Computed values

crystal	space group	case	measured	functional	volume [Å³/atom]
tetragonal TaVSi4	P4/nmm, tetragonal	2/2 superlattice	-	PBEsol	13.5
chalcopyrite ZnSnAs2	I-42d	-	volume = 25.04 Å³/atom (diffraction)	r2SCAN	25.3
tetragonal AlAs	P4_2/mnm, tetragonal	-	AlAs (F-43m): volume = 22.67 Å³/atom (diffraction)	PBEsol+D3(BJ)	23.4
ZrTiPt2Si4	Amm2	1 + 1 superlattice	-	r2SCAN	15.9
orthorhombic TiTa	Pmmn, orthorhombic	-	-	MACE-MPA-0 (machine-learned potential)	17.6
tetragonal LaV2Si2C	P4/mmm, tetragonal	-	-	PBEsol	15.1
SrAuZn	Pnma	-	-	PBEsol	22.9
monoclinic ZrSnSi2O8	P2/c, monoclinic	2/2 superlattice	-	MACE-MPA-0+D3(BJ) (machine-learned potential)	10.0
tetragonal BaMgSbH	P4/nmm, tetragonal	-	-	r2SCAN	25.8
trigonal ZrNbC	P-3m1, trigonal	2/2 superlattice	-	PET-OMat-S (machine-learned potential)	15.6
CaYPd4Si2P2	Pmn21	2 + 2 superlattice	-	PBEsol	16.4
InGaV2O8	P2	1 + 1 superlattice	-	PET-MAD-S 1.6 (machine-learned potential)	10.3
Cd4MgHgSe4Te2	Pmm2	1 + 1 superlattice	-	PET-MAD-S 1.6 (machine-learned potential)	30.6
NiAs-type ScTe	-	-	-	r2SCAN	25.8
Ti2Ta2C3	C2/m	-	-	PET-OMAD-S (machine-learned potential)	11.7
monoclinic HfTaTeSSe2	Pm, monoclinic	1/1 superlattice	-	r2SCAN+rVV10	24.0
tetragonal Si2SnGe	P-4m2, tetragonal	3/3 superlattice	-	PBEsol	24.0
orthorhombic Pd4Ag2ZnHg	Pmmm, orthorhombic	3/3 superlattice	-	r2SCAN	15.9
hexagonal MoAs	P-6m2, hexagonal	-	-	SCAN	15.8
hexagonal SnTe2	P6_3mc, hexagonal	-	-	SOGGA	29.6
hexagonal Y2CuAgO4	P-6m2, hexagonal	1/1 superlattice	-	HSE06	15.9
MoWN4	P-6m2	1 + 1 superlattice	-	HSE06	9.3
rhombohedral Al2PBi	R-3m, rhombohedral	-	-	SevenNet-l3i5 (machine-learned potential)	21.4
orthorhombic SnGeSi6	P222_1, orthorhombic	2/2 superlattice	-	PET-MAD-S 1.6 (machine-learned potential)	22.1
HfNbS2Te2	P3m1	-	-	LDA	22.7
tetragonal Ca2Cu2BiSb	P-4m2, tetragonal	1/1 superlattice	-	PBEsol	22.9
ramsdellite TiO2	Pnma	-	volume = 11.43 Å³/atom (diffraction)	r2SCAN	11.4
cubic W3Ge	Pm-3n, cubic	-	-	LAK	15.5
monoclinic Sb2As5P5	Pm, monoclinic	1/1 superlattice	-	PET-OMAD-S (machine-learned potential)	20.9
Ti2Pd2SiGe	Pmn21	-	-	r2SCAN	15.1
orthorhombic MoPtPd	Imm2, orthorhombic	-	-	PBEsol	14.7
A15 W3Si	-	-	-	vdW-DF3-opt1	14.8